Computed values

CdGa<sub>4</sub>P<sub>4</sub>Se [R3m, No. 160]
functional: DFT (r2SCAN)
electron effective mass: 0.15 mₑ

AgCl<sub>6</sub>LiPb<sub>2</sub> [R3, No. 146]
functional: DFT (PBEsol)
electron effective mass: 1.37 mₑ

In<sub>2</sub>N<sub>3</sub>Zr<sub>5</sub> [R-3m, No. 166]
functional: DFT (r2SCAN)
average volume per atom: 16 Å³ per atom

MoO<sub>6</sub>Pb<sub>3</sub> [C2/m, No. 12]
functional: DFT (PBEsol)
hole eff. mass (directional harmonic avg.): 0.546 mₑ
median ħω of optical transitions: 3.913 eV

O<sub>6</sub>PbTa<sub>2</sub> [P4/mmm, No. 123]
functional: optB88-vdW
c<sub>33</sub>: 377.2 GPa
c<sub>44</sub>: 55.85 GPa
Hill-averaged Poisson ratio: 0.316
longitudinal sound velocity v<sub>l</sub> (polycrystalline): 6.195 km s⁻¹
polycrystalline shear wave velocity: 3.212 km s⁻¹
Debye temperature from elastic constants: 443.3 K

C<sub>10</sub>Cl<sub>8</sub> [P2<sub>1</sub>/c, No. 14]
functional: HSE06+D3
calculated VBM–CBM gap: 3.1 eV

BaO<sub>4</sub>Pb<sub>3</sub> [Cmmm, No. 65]
functional: vdW-DF2
average volume per atom: 21 Å³ per atom

HfS<sub>8</sub>TiWZr [P2/m, No. 10]
functional: rev-vdW-DF2
calculated VBM–CBM gap: 0.0 eV

PbHgSe2 [Pmc21]
functional: MN15-L
electron effective mass: 0.43 mₑ

15R-SiC [R3m], -0.8% uniaxial strain along [1-100]
functional: MEAM (force field)
average volume per atom: 10 Å³ per atom
experimental value: unstrained SiC (P3m1): volume 10.35 Å³/atom (diffraction)

tetragonal perovskite HfO<sub>3</sub>Sr, ε_[110] = -1.5%, uniaxial
functional: hybrid DFT (HSE06)
average volume per atom: 13 Å³ per atom

C<sub>12</sub>H<sub>16</sub>NiO<sub>2</sub>Se<sub>8</sub> [P-1, No. 2], at the lattice parameters of C<sub>12</sub>H<sub>16</sub>NiO<sub>2</sub>S<sub>8</sub>
functional: HISS
electron effective mass: 1.72 mₑ

ordered La<sub>2</sub>Ni<sub>3</sub>AuSi<sub>0.5</sub>Ge<sub>3.5</sub> [I-42m, No. 121], (001) plane strained biaxially by -1%
functional: r²SCAN+rVV10
density of states N(E) averaged over approximately E<sub>F</sub> ± 0.4 eV: 0.518 states/eV per atom
E(ε) − E(0): 1.862 meV atom⁻¹
mean in-plane stress σ<sub>∥</sub> (positive = tensile): -1.596 GPa

Ni2In-type MnFeGe [P63/mmc]
functional: optB88-vdW
magnetization M: 1.3 μ_B/atom

ordered Bi<sub>2</sub>S<sub>0.5</sub>Se<sub>0.5</sub>Te<sub>2</sub> [R3m, No. 160], uniaxial [11-20] strain of +2%, laterally clamped
functional: BEEF-vdW
calculated VBM–CBM gap: 0.2 eV

FeCu2Al4 [R3m]
functional: DFT (r2SCAN)
average volume per atom: 14 Å³ per atom

Co<sub>4</sub>PtTi [F-43m, No. 216], (111) plane strained biaxially by -0.5%
functional: DFT (PBEsol)
E(ε) − E(0): 0.738 meV atom⁻¹
mean in-plane stress σ<sub>∥</sub> (positive = tensile): -1.837 GPa

B<sub>3</sub>In<sub>4</sub>P<sub>7</sub> [Imm2, No. 44]
functional: DFT (r2SCAN)
maximum distance from P to its first-shell neighbors: 2.129 Å

BeCd<sub>2</sub>SeTe<sub>2</sub> [Imm2, No. 44], at the lattice parameters of BeZn<sub>2</sub>SeTe<sub>2</sub>
functional: mBJ
remark: doubtful
hole eff. mass (directional harmonic avg.): 0.366 mₑ

FeGa<sub>6</sub>Zn<sub>6</sub> [C2/m, No. 12]
functional: v2-sregTM
calculated VBM–CBM gap: 0.0 eV

ordered Zr<sub>0.5</sub>Ti<sub>2.5</sub>GaO [Amm2, No. 38]
functional: MACE-MPA-0 (machine-learned potential)
average volume per atom: 14 Å³ per atom

InP [P6<sub>3</sub>/mmc, No. 194]
functional: SevenNet-l3i5 (machine-learned potential)
average volume per atom: 22 Å³ per atom
experimental value: InP (F-43m): volume 25.41 Å³/atom (diffraction)

ordered MgSnP<sub>0.5</sub>As<sub>1.5</sub> [Cc, No. 9]
functional: DFT (PBEsol)
formation energy: -0.2 eV/atom

Mg<sub>2</sub>S<sub>2</sub>SnTe [I4/mmm, No. 139]
functional: DFT (r2SCAN)
formation energy: -0.9 eV/atom